{"compound": "lithium hafnium oxide (Li8HfO6)", "space_group": "R-3", "method": "MACE-MPA-0 (machine-learned potential)", "mean atomic volume [Å3/atom]": 9.1}
{"compound": "GeSi2N4", "space_group": "Pm", "system": "-1.2% biaxial strain in the (001) plane", "method": "DFT-PBEsol", "directional harmonic mean hole mass ⟨1/mh*⟩⁻¹ [m_e]": 1.345, "E_strain [meV/atom]": 4.233, "avg. in-plane stress (+ = tension) [GPa]": -5.053}
{"compound": "magnesium zinc oxide (MgZnO2)", "space_group": "R-3m", "system": "+3% uniaxial strain along [11-20]", "method": "DFT-PBEsol", "mean atomic volume [Å3/atom]": 9.7}
{"compound": "magnesium tin zinc oxide (MgSnZn2O4)", "space_group": "Cm", "system": "+4.5% uniaxial strain along [001], other dimensions held", "method": "DFT (LDA)", "calculated energy band gap [eV]": 0.78}
{"compound": "tantalum niobium carbide (TaNbC2)", "space_group": "R-3m", "method": "DFT-PBE", "mean atomic volume [Å3/atom]": 11.2}
{"compound": "CuPtAsI", "space_group": "P3m1", "method": "DFT-PBE", "remark": "doubtful", "mean atomic volume [Å3/atom]": 22.2}
{"compound": "LuCrAsS", "space_group": "P4/nmm", "method": "PET-OMat-S (machine-learned potential)", "remark": "doubtful: it relaxed to a cell whose proportions differ from the given one's by over 8%; without LO-TO splitting", "highest optical phonon frequency at Γ [cm⁻¹]": 342}
{"compound": "NaCa2LaTi4O12", "space_group": "P-42m", "method": "DFT-PBE", "calculated density [g/cm3]": 4.469, "nearest-neighbor distance averaged over all atoms [Å]": 2.065, "lattice constant a [Å]": 5.442, "length of lattice vector c [Å]": 7.849, "d_avg (Ca site to first-shell neighbours) [Å]": 2.887}
{"compound": "α-Ti", "experiment": "volume = 17.64 Å³/atom (diffraction)", "method": "PET-OMAD-S (machine-learned potential)", "mean atomic volume [Å3/atom]": 16.7}
{"compound": "Ni-Pt-Pd-Au compound NiPt3Pd2Au2", "space_group": "Fmm2", "method": "DFT-PBE", "density of states within about 0.2 eV of the Fermi energy [states/eV per atom]": 1.327, "spin polarization near EF [%]": -41.51, "largest on-site spin moment [μ_B]": 0.834}
{"compound": "calcium magnesium antimonide (CaMg2Sb2)", "space_group": "P-3m1", "system": "+1.2% uniaxial strain along [1-100]", "method": "DFT-PBE", "remark": "doubtful", "static relative permittivity": 17.8}
{"compound": "fluorite CaF2", "system": "+1% biaxial strain in the (001) plane", "experiment": "unstrained CaF2 (Fm-3m): volume = 13.59 Å³/atom (diffraction)", "method": "DFT-PBE", "mean atomic volume [Å3/atom]": 14.2}
{"compound": "Al4PN3", "space_group": "Cm", "method": "DFT-PBEsol", "isotropic shear modulus μ (Hill approximation) [GPa]": 77.05, "Young's modulus (Voigt–Reuss–Hill average) [GPa]": 197.6, "Poisson's ratio from the Hill-averaged bulk and shear moduli": 0.282, "Vickers hardness (empirical model) [GPa]": 11.63, "longitudinal acoustic velocity (polycrystalline average) [km/s]": 9.229}
{"compound": "rubidium tin fluoride (Rb2SnF6)", "space_group": "P-3m1", "method": "DFT-PBE", "elastic tensor component C33 [GPa]": 31.38, "elastic tensor component C44 [GPa]": 7.44, "Poisson's ratio from the Hill-averaged bulk and shear moduli": 0.310, "longitudinal acoustic velocity (polycrystalline average) [km/s]": 2.918, "transverse sound velocity vt of the polycrystalline aggregate [km/s]": 1.533, "θD^el [K]": 193.9}
{"compound": "SnSi5C3Ge3", "space_group": "P3m1", "method": "PBEsol+D3(BJ)", "density of states within about 0.4 eV of the Fermi energy [states/eV per atom]": 0.135}
{"compound": "CoPdGeSi", "space_group": "Pmm2", "method": "MS2", "mean magnitude of the group velocity on the Fermi surface [10⁵ m/s]": 3.872}
{"compound": "cadmium zinc oxide (CdZn2O3)", "space_group": "Cm", "system": "+1.5% shear strain between [100] and [010]", "method": "PBE0@PBE", "calculated energy band gap [eV]": 2.52}
{"compound": "magnesium cadmium tin oxide (MgCdSn2O6)", "space_group": "R3", "system": "+0.75% biaxial strain in the (10-10) plane", "method": "PBEsol+D3", "directional harmonic mean hole mass ⟨1/mh*⟩⁻¹ [m_e]": 2.183}
{"compound": "tungsten chromium boride (WCr2B3)", "space_group": "Amm2", "method": "DFT-PBEsol", "lattice constant a [Å]": 8.876, "lattice parameter b [Å]": 3.010, "length of lattice vector c [Å]": 8.030, "calculated density [g/cm3]": 9.915, "nearest-neighbor distance averaged over all atoms [Å]": 1.988}
{"compound": "Al2Ga2P2AsSb", "space_group": "Cm", "system": "-1% biaxial strain in the (100) plane", "method": "GFN1-xTB (tight binding)", "E_strain [meV/atom]": 2.065, "avg. in-plane stress (+ = tension) [GPa]": -1.455}
{"compound": "cadmium manganese sulfide (CdMnS2)", "space_group": "R3m", "method": "revPBE", "remark": "not the ground state", "largest on-site spin moment [μ_B]": 4.356}
{"compound": "CuZn2O3", "space_group": "P3m1", "method": "SevenNet-0 (machine-learned potential)", "elastic tensor component C44 [GPa]": 25.48}
{"compound": "Tb-Co-Ni compound TbCo2Ni3", "space_group": "Cmmm", "method": "DFT-PBEsol", "calculated energy band gap [eV]": 0.00}
{"compound": "MnSnBi", "space_group": "Fmmm", "system": "-0.75% biaxial strain in the (010) plane", "method": "DFT-PBE", "net magnetic moment μ [μB/atom]": 1.01}
{"compound": "Hf3Zr2C5", "space_group": "R-3m", "system": "+5.4% shear strain between [0001] and [1-100]", "method": "DFT-r2SCAN", "density of states within about 0.2 eV of the Fermi energy [states/eV per atom]": 0.121}
{"compound": "Ag-Cu-Al compound AgCuAl2", "space_group": "Cm", "system": "-0.8% uniaxial strain along [001]", "method": "DFT-r2SCAN", "density of states within about 0.2 eV of the Fermi energy [states/eV per atom]": 0.301, "mean magnitude of the group velocity on the Fermi surface [10⁵ m/s]": 10.38}
{"compound": "indium gallium telluride (InGaTe2)", "space_group": "I4/mcm", "system": "at 4 GPa, started as P4/ncc", "method": "DFT-PBEsol", "remark": "doubtful: it includes the strain energy of another functional's geometry", "ΔH relative to I222 [meV/atom]": -47.54}
{"compound": "CoNi2Cu", "space_group": "P2/m", "method": "DFT-r2SCAN", "density of states within about 0.2 eV of the Fermi energy [states/eV per atom]": 0.895, "mean magnitude of the group velocity on the Fermi surface [10⁵ m/s]": 3.174, "spin polarization near EF [%]": -67.31, "largest on-site spin moment [μ_B]": 1.911}
{"compound": "magnesium zinc telluride (MgZnTe2)", "space_group": "P3m1", "method": "DFT-r2SCAN", "mean atomic volume [Å3/atom]": 31.2}
{"compound": "MgZnSiO4", "space_group": "I212121", "system": "+0.5% uniaxial strain along [010]", "method": "DFT-PBEsol", "longest Si bond length in the first coordination shell [Å]": 1.651, "mean transverse strain ε_trans [%]": -0.169}
{"compound": "Ti-Co-Al compound TiCo2Al2", "space_group": "I4mm", "system": "+2% uniaxial strain along [100], other dimensions held", "method": "DFT-PBEsol", "nearest-neighbor distance averaged over all atoms [Å]": 2.479, "minimum first-shell distance around Ti [Å]": 2.521, "longest Ti bond length in the first coordination shell [Å]": 3.006}
{"compound": "Ga7BAs8", "space_group": "Pm", "method": "DFT-r2SCAN", "mean atomic volume [Å3/atom]": 21.4}